Computed values

LC-ωPBE predicts that monoclinic CoAs2 [No. 14] (uniaxially strained by -0.5% along [010]) has a calculated Eg (direct) of 3.894 eV. Experiment gives unstrained CoAs2 (P21/c) a band gap of 0.35 eV (thermal gap, approximate).
GW (G0W0@r2SCAN) predicts that orthorhombic CsCu2F3 [No. 71] has a calculated Eg (direct) of 2.390 eV.
r²SCAN gives CuInGa4S8 [P-42m] (on the lattice of CuInGa4Se8) a calculated Eg (direct) of 0.737 eV.
HSE gives rhombohedral CdB2GeO6 [No. 148] a calculated Eg (direct) of 5.762 eV.
r2SCAN+D4 predicts that cubic CH4 [No. 217] (under 2 GPa) has a calculated Eg (direct) of 8.870 eV.
DD-r2SCANH gives 1T-SnSSe (uniaxially strained by +3% along [11-20]) a calculated Eg (direct) of 2.129 eV.
LDA+U gives CuNbO3 [R-3] a calculated Eg (direct) of 1.994 eV. In experiments on CuNbO3 (C2/m), the smallest direct gap is 2.09 eV (powder, diffuse reflectance).
HSE12s gives wurtzite MgTe ((0001) plane strained biaxially by +1.5%, remaining dimensions unchanged) a calculated Eg (direct) of 3.143 eV, an elastic strain energy of 3.965 meV per atom and an average in-plane stress (σxx + σyy)/2 (tensile > 0) of 1.248 GPa. Measurements on unstrained MgTe (β, wurtzite, P63mc) find a band gap of 3.49 eV (direct).
r2SCAN+rVV10 gives LiMgInO3 [Imm2] a calculated Eg (direct) of 3.537 eV.
HSE gives rhombohedral Ba3Lu4O9 [No. 146] (-2.4% biaxial strain parallel to (10-10)) a calculated Eg (direct) of 5.095 eV. In experiments on unstrained Ba3Lu4O9 (R3), the band gap is 5.64 eV (powder, diffuse reflectance).
rSCAN predicts that cubic ordered Hg0.75Zn0.25S [No. 215] has a calculated Eg (direct) of 0.407 eV.
HSE12 predicts that 1T-SnSe2 [No. 164] (uniaxially strained by +0.75% along [1-100]) has a calculated Eg (direct) of 2.114 eV. As measured, unstrained SnSe2 (CdI2 type, P-3m1) has a smallest direct gap of 1.62 eV (single crystal, 300 K, forbidden direct transitions, optical absorption edge).
LDA (VWN) gives ilmenite-type MgGeO3 [No. 148] (uniaxially strained by -3% along [0001], zero transverse strain) a calculated Eg (direct) of 4.214 eV. In the lab, unstrained MgGeO3 (Pbca) shows an optical gap of 5.68 eV (polycrystal, 295 K, diffuse reflectance).
HSE predicts that chalcopyrite MgSiAs2 (under 2 GPa) has a calculated Eg (direct) of 1.722 eV. In experiments on MgSiAs2 (I-42d) at ambient pressure, the band gap is 1.83 eV.
HISS predicts that brownmillerite Sr2In2O5 [Ima2] has a calculated Eg (direct) of 3.025 eV.
r2SCAN+SOC gives monoclinic ordered Sc2Se1.5S0.5Te [No. 5] (fixed Y4Se3STe2 cell) a calculated Eg (direct) of 1.578 eV.
HSE12s+SOC predicts that monoclinic Ag2ZnIn2Se4S [No. 8] has a calculated Eg (direct) of 1.146 eV and a directionally averaged hole effective mass (harmonic mean) of 0.313 m0.
HSE12+SOC predicts that monoclinic In2GaP2Sb [No. 8] has a calculated Eg (direct) of 0.778 eV.
r2SCAN+rVV10 predicts that rhombohedral SrPbF6 [No. 148] has a calculated Eg (direct) of 4.622 eV.
HSE gives RbInMo2O8 [P-3m1] a calculated Eg (direct) of 5.848 eV.
r2SCAN+D4 gives cubic Na3TeF [No. 221] (uniaxially strained by +3.6% along [111]) a calculated Eg (direct) of 3.190 eV.
PBE0 predicts that Cu2InGaTe4 [I-4] (+1.5% biaxial strain in the (110) plane) has a calculated Eg (direct) of 1.544 eV. When Cu2InGaTe4 (alloy, I-42d) is measured, the band gap is 1.27 eV (film, optical absorption).
HSE gives rhombohedral ordered Ba0.5Sr0.5HfO3 [No. 146] (under 10 GPa) a calculated Eg (direct) of 6.300 eV.
HSE gives tetragonal ordered In0.25Al0.75P [No. 115] (under 1 GPa) a calculated Eg (direct) of 2.266 eV.